{"compound": "La₂YAl₃O₉", "space_group": "No. 65", "system": "under biaxial strain of +2.4% in the (001) plane, other dimensions fixed", "method": "SevenNet-0 (machine-learned potential)", "strain energy [meV atom⁻¹]": 16.44, "half-trace of the in-plane stress tensor (compression negative) [GPa]": 9.639}
{"compound": "Ga₅AlAs₆", "space_group": "No. 21", "method": "PBE", "hole eff. mass (directional harmonic avg.) [m₀]": 0.068, "modulus of rigidity (Hill average) [GPa]": 39.75, "Young's modulus (Voigt–Reuss–Hill average) [GPa]": 98.65}
{"compound": "Cd₃STe₂", "space_group": "No. 119", "system": "biaxial ε∥ = +2%, (100) plane", "method": "PW91", "strain energy [meV atom⁻¹]": 5.392, "half-trace of the in-plane stress tensor (compression negative) [GPa]": 1.312}
{"compound": "rhombohedral GeSe", "method": "PET-MAD-S 1.6 (machine-learned potential)", "remark": "doubtful: it relaxed to a cell whose proportions differ from the given one's by over 8%; without LO-TO splitting", "highest-frequency Γ mode without LO–TO splitting [cm-1]": 173, "measured": "GeSe (gamma, hexagonal layered, P63mc): highest zone-centre phonon = 269 cm⁻¹ (Raman spectroscopy)"}
{"compound": "Ta₂Nb₄CN₂", "space_group": "No. 5", "system": "-1% strain applied along the [001] axis", "method": "r2SCAN", "volume per atom [Å3/atom]": 13.5}
{"compound": "ScNbH₂", "space_group": "No. 47", "method": "PET-MAD-S 1.6 (machine-learned potential)", "lowest optical phonon frequency at Γ (imaginary shown as negative) [cm-1]": 190.3}
{"compound": "cubic Sb₂Pb₂O₇", "system": "+2% strain applied along the [110] axis", "method": "PET-OMAD-S (machine-learned potential)", "strain energy [meV atom⁻¹]": 2.925, "applied uniaxial stress (σ > 0 for tension) [GPa]": 3.292}
{"compound": "NiSbTe₄", "space_group": "No. 10", "system": "biaxial ε∥ = +0.8%, (010) plane", "method": "LDA (VWN)", "calculated electronic band gap [eV]": 0.00}